First-principles data

formula & space group & case & method & remark & result & experiment \\
\hline
cubic CdSe & F$\bar{4}$3m & at a pressure of 4 GPa & DFT-LDA & - & volume per atom 25.9 Å³/atom & CdSe (P63mc) at ambient pressure: volume = 28.05 Å³/atom (diffraction) \\
trigonal ScInAlN$_3$ & P3m1 & under uniaxial strain of +1% in the [0001] direction & PET-OMat-S (machine-learned potential) & - & volume per atom 11.1 Å³/atom & - \\
rock-salt HfN & Fm-3m & +3% biaxial strain in the (001) plane, other dimensions held & DFT (PBEsol) & without LO-TO splitting & top zone-centre optical mode 498 cm^-1 & - \\
trigonal TaWMoP$_3$ & P3m1 & - & DFT (PBEsol) & without LO-TO splitting & top zone-centre optical mode 438 cm^-1 & - \\
B1 NbC & - & at a pressure of 6 GPa & PET-OMAD-S (machine-learned potential) & - & Voigt–Reuss–Hill shear modulus 145.1 GPa; E$_{VRH}$ 374.3 GPa; elastic stiffness coefficient c$_{11}$ 599.9 GPa; elastic stiffness coefficient c$_{12}$ 144.3 GPa; elastic stiffness coefficient c$_{44}$ 106.5 GPa; Poisson's ratio from the Hill-averaged bulk and shear moduli 0.289 & NbC (Fm-3m) at ambient pressure: shear modulus = 198 GPa (room-temperature experiment of Brown et al. 1966), Young's modulus = 580 GPa; NbC (cubic, Fm-3m) at ambient pressure: Poisson's ratio = 0.22 (293 K); NbC (rock salt, Fm-3m) at ambient pressure: C11 = 620 GPa (single crystal), C12 = 200 GPa (single crystal), C44 = 150 GPa (single crystal) \\
zinc-blende CdTe & F-43m & -1.5% biaxial strain in the (110) plane & Stillinger-Weber (force field) & - & energy relative to the unstrained structure 2.705 meV per atom; average of the two in-plane principal stresses (tension taken as positive) -0.847 GPa & - \\
tetragonal ordered AlP$_{0.5}$As$_{0.5}$ & P$\bar{4}$m2 & +1.5% (001) biaxial strain & HSEsol & - & calculated E$_g$ 1.84 eV & - \\
face-centered cubic Al & - & under uniaxial strain of -0.5% in the [110] direction & revPBE & - & volume per atom 16.3 Å³/atom & unstrained Al (Fm-3m): volume = 16.60 Å³/atom (diffraction) \\